Calculated properties

Calculations on Tm₂Si₂O₇ (C2/m) with SevenNet-l3i5 (machine-learned potential) (remark: not the ground state) yield a V/N of 12.9 A^3/atom. As measured, Tm2Si2O7 (C2/m) has a volume of 12.69 Å³/atom (293 K, diffraction). Calculations on CaSiN2 (I-42d) with GGA-PBEsol yield a V/N of 11.9 A^3/atom. Measurements on CaSiN2 (Pbca) find a volume of 12.11 Å³/atom (150 K, diffraction). With MACE-MPA-0 (machine-learned potential), we obtain for NpAu₂Si₂ (I4/mmm) a V/N of 18.7 A^3/atom. As measured, NpAu2Si2 (I4/mmm) has a volume of 18.44 Å³/atom (diffraction). With PET-OMat-S (machine-learned potential), we obtain for BaSr₃Rh₂H₁₀ (Pmm2) a V/N of 14.6 A^3/atom.